Calculated properties

Q: What does SevenNet-l3i5 (machine-learned potential) give for orthorhombic LuGe$_2$ in #65 (remark: doubtful: it relaxed to a cell whose proportions differ from the given one's by over 8%)?
A: The cell volume per atom is 20 Å^3/atom.

Q: What does PET-OMAD-S+D3(BJ) (machine-learned potential) give for CO2 in P3221 (at 9 GPa)?
A: The cell volume per atom is 7 Å^3/atom.
Experiment gives CO2 (Pa-3) at ambient pressure a volume of 14.82 Å³/atom (150 K, diffraction).

Task: estimate the revTPSS result for rock-salt BAs.
Answer: cell volume per atom 12 Å^3/atom
In the lab, BAs (F-43m) shows a volume of 13.63 Å³/atom (diffraction).

Q: What does PBEsol give for cubic WO$_3$ (+1.6% equibiaxial strain in (001))?
A: The cell volume per atom is 14 Å^3/atom.
As measured, unstrained WO3 (P21/c) has a volume of 13.24 Å³/atom (diffraction).

Q: What does vdW-DF-C09 give for hexagonal NbWS$_4$ in #187 (-1.6% equibiaxial strain in (0001))?
A: The cell volume per atom is 17 Å^3/atom.

Task: estimate the MACE-MPA-0 (machine-learned potential) result for orthorhombic PbZrO$_3$ in #38 (+2% equibiaxial strain in (001)).
Answer: cell volume per atom 16 Å^3/atom
When unstrained PbZrO3 (Amm2) is measured, the volume is 14.36 Å³/atom (diffraction).

Task: estimate the r2SCAN result for cubic ordered Cd$_{0.75}$Zn$_{0.25}$S in #215.
Answer: cell volume per atom 24 Å^3/atom

Q: What does LDA give for trigonal ordered GaTe$_{0.25}$Se$_{0.25}$S$_{0.5}$ in #156 (+1% equibiaxial strain in (0001))?
A: The cell volume per atom is 24 Å^3/atom.

Q: What does SevenNet-l3i5 (machine-learned potential) give for tetragonal LaNbO$_4$ in #115 (pressurized to 6 GPa) (remark: doubtful)?
A: The cell volume per atom is 11 Å^3/atom.
As measured, LaNbO4 (C2/c) at ambient pressure has a volume of 13.95 Å³/atom (diffraction).

Q: What does PBE give for InGaSe2 in I4/mcm (+1.6% uniaxial strain along [100])?
A: The cell volume per atom is 28 Å^3/atom.

Task: estimate the MACE-MPA-0 (machine-learned potential) result for trigonal Mg$_6$S$_5$Te in #156.
Answer: cell volume per atom 25 Å^3/atom

Q: What does PET-OMat-S (machine-learned potential) give for orthorhombic Ir$_3$CuAl$_{12}$ in #25 (pressurized to 5 GPa)?
A: The cell volume per atom is 15 Å^3/atom.

Q: What does PET-OMAD-S (machine-learned potential) give for rhombohedral ordered Mg$_{0.125}$Zn$_{0.875}$O in #160?
A: The cell volume per atom is 12 Å^3/atom.

Q: What does LDA give for orthorhombic MgSiP$_2$ in #33?
A: The cell volume per atom is 20 Å^3/atom.
In the lab, MgSiP2 (I-42d) shows a volume of 20.65 Å³/atom (diffraction).

Task: estimate the PET-OMat-S (machine-learned potential) result for trigonal ordered ZnS$_{0.5}$Se$_{0.5}$ in #156 (pressurized to 2 GPa).
Answer: cell volume per atom 21 Å^3/atom

Q: What does PBEsol give for Magnéli phase V$_5$O$_9$ in #2?
A: The cell volume per atom is 10 Å^3/atom.
Experimentally, it has a volume of 10.00 Å³/atom (diffraction).

Q: What does PET-MAD-S 1.6+D3(BJ) (machine-learned potential) give for GaAl5As6 in Pm?
A: The cell volume per atom is 23 Å^3/atom.

Task: estimate the SevenNet-0 (machine-learned potential) result for trigonal NiAl$_2$ in #164.
Answer: cell volume per atom 14 Å^3/atom

Q: What does PBEsol give for Cd2Nb2O7 in Fd-3m?
A: The cell volume per atom is 13 Å^3/atom.
Experimentally, it has a volume of 12.67 Å³/atom (diffraction).

Q: What does MACE-MPA-0+D3(BJ) (machine-learned potential) give for La2PbTiO6 in R-3 (+2.4% biaxial strain in the (0001) plane)?
A: The cell volume per atom is 15 Å^3/atom.

Task: estimate the LDA result for SnCl4 in P2/c.
Answer: cell volume per atom 24 Å^3/atom

Task: estimate the rev-vdW-DF2 result for α-SeBr.
Answer: cell volume per atom 29 Å^3/atom
Experiment gives it a volume of 31.48 Å³/atom (diffraction).

Task: estimate the PET-MAD-S 1.6 (machine-learned potential) result for Sc2InAlN4 in Pmmm.
Answer: cell volume per atom 11 Å^3/atom

Q: What does PET-OMat-S (machine-learned potential) give for orthorhombic Cu$_3$In$_5$Sn$_3$Sb in #38 (uniaxial strain ε = +0.8% along [010])?
A: The cell volume per atom is 25 Å^3/atom.